rhombohedral Sn3Si4C3 [R3m], +2% isotropic strain within the (0001) plane / r²SCAN (remark: doubtful: the k-mesh, or the interpolation on it, may be too coarse) / lowest optical phonon at the zone centre (negative if imaginary): 43.78 cm⁻¹
cubic Ti3Sn [Pm-3m], ε = +1% along [111], all other strain components zero / GGA-PBEsol / density of states within about 0.2 eV of the Fermi level: 1.468 states/eV per atom / energy relative to the unstrained cell: 1.340 meV/atom / uniaxial stress, positive in tension: 2.393 GPa
AlGaTe3 [Cc] / PET-OMat-S (machine-learned potential) / volume: 33.3 Å³/atom
tetragonal LaAgMo2O8 [I-4], under 15 GPa pressure / HSE / calculated band gap: 3.36 eV
V3Si [Pm-3m] / GGA-PBEsol / density of states within about 0.2 eV of the Fermi level: 1.392 states/eV per atom / mean Fermi velocity: 1.810 10⁵ m/s / Drude plasma energy (mean over directions): 3.927 eV / resistivity times mean free path, ρλ (mean over directions): 7.830 10⁻¹⁶ Ω m²; vs experiment: V3Si (Pm-3n): plasma energy = 3.4 eV (Drude fit to optical constants)
MgGa2Se2STe [P1] / r2SCAN+D3(BJ)-ATM (remark: doubtful) / hole mass (harmonic mean over directions): 0.497 m_e
monoclinic Ba5SeS3Te [Cm] / r²SCAN / lowest optical phonon at the zone centre (negative if imaginary): 54.69 cm⁻¹ / mean electronic relative permittivity: 4.678 / long-wavelength refractive index (mean over directions): 2.163
monoclinic Pd5Sn [C2/m] / optB86b-vdW (remark: doubtful: it includes the strain energy of another functional's geometry) / energy of formation: -0.36 eV/atom
Na2Li2SSe [P4mm] / PET-OMat-S (machine-learned potential) / shear modulus (Hill average): 22.67 GPa / Young's modulus (Hill average): 55.08 GPa / elastic constant C11: 71.10 GPa / elastic constant C12: 6.06 GPa / elastic constant C13: 19.01 GPa / elastic constant C33: 59.46 GPa
orthorhombic TaWMoSi6 [Fmm2] / TM / energy of formation: -0.60 eV/atom
orthorhombic CsKNa2C4 [Pmm2] / r²SCAN / mean electronic relative permittivity: 2.751 / long-wavelength refractive index (mean over directions): 1.659
monoclinic PbCd4Te2Se3 [Cm] / r²SCAN / energy of formation: -0.61 eV/atom
orthorhombic Cd2SnO4 [Pbam], [001] axis strained uniaxially by +2.25% / r2SCAN+rVV10 / calculated smallest direct gap: 1.114 eV
orthorhombic ZnGaNO [Pca21] / GGA-PBEsol / lowest optical phonon at the zone centre (negative if imaginary): 105.9 cm⁻¹
MgLaCu2 [Fm-3m], +3.6% biaxial strain in the (111) plane, other dimensions held / GGA-PBEsol (remark: doubtful) / energy relative to the unstrained cell: 18.58 meV/atom
Ti6O [P-31m], +2% biaxial strain in the (11-20) plane / GGA-PBEsol / lowest optical phonon at the zone centre (negative if imaginary): 137.3 cm⁻¹